Crystal  Space group  Case  Method  Remark  Result  observed
anatase (TiO$_2$)  -  under biaxial strain of -1% in the (001) plane  GFN1-xTB (tight binding)  -  volume 10.1 Å³/atom  unstrained TiO2 (I41/amd): volume 11.36 Å³/atom (diffraction)
Ge1 Na6 O1  P$\bar{6}$m2  -  PBEsol  -  formation energy from the elements -0.31 eV per atom  -
Zn2SeTe  Amm2  -  LDA  -  DOS within ~0.2 eV of E$_F$ 0.267 states/eV per atom; average electron speed at the Fermi level 4.876 10⁵ m/s  -
ordered SnPtS$_{3.5}$Se$_{0.5}$  Cm  -  PBEsol  -  reciprocal of the direction-averaged inverse hole effective mass 0.668 m_e  -
Al2 Nb3 W3  Pmm2  -  r2SCAN  -  volume 16.3 Å³/atom  -
V2Al  P42/mnm  -  r2SCAN  -  formation energy from the elements -0.22 eV per atom  -
Bi1 K1 O2  R$\bar{3}$m  P = 7.5 GPa  PBEsol  -  average electron effective mass 0.32 m_e  -
NbTi3C4  R-3m  -  MACE-MPA-0 (machine-learned potential)  -  C44 220.1 GPa  -
Ge1 Pt3 Si2 Ti3  P$\bar{6}$2m  -  PBEsol  -  volume 14.9 Å³/atom  -
tetragonal ZrO$_2$  -  P = 7.5 GPa  PBEsol  -  volume 10.7 Å³/atom  ZrO2 (P42/nmc) at ambient pressure: volume 11.16 Å³/atom (diffraction)
rock-salt VN  Fm-3m  -  PBEsol  -  volume 8.5 Å³/atom  volume 8.79 Å³/atom (diffraction)
ordered K$_{0.5}$Na$_{0.5}$H$_2$N  Pm  -  mBJ  doubtful  reciprocal of the direction-averaged inverse hole effective mass 4.088 m_e  -
C5 Ge1  P3m1  under biaxial strain of +1.2% in the (0001) plane  GW (G0W0 from PBE)  -  theoretical min. direct gap 3.739 eV  -
R8 Ge  R-3  at 2.5 GPa  PBE  -  DOS within ~0.2 eV of E$_F$ 0.132 states/eV per atom  -
C1 N2 Ta3  Imm2  applied [001]–[100] shear of +3.38%  PET-MAD-S 1.6 (machine-learned potential)  -  strain energy per atom 7.661 meV atom⁻¹; τ 6.116 GPa  -
Cu2 O4 Sn1 Zn1  P$\bar{3}$m1  -  PBE  -  volume 13.9 Å³/atom  -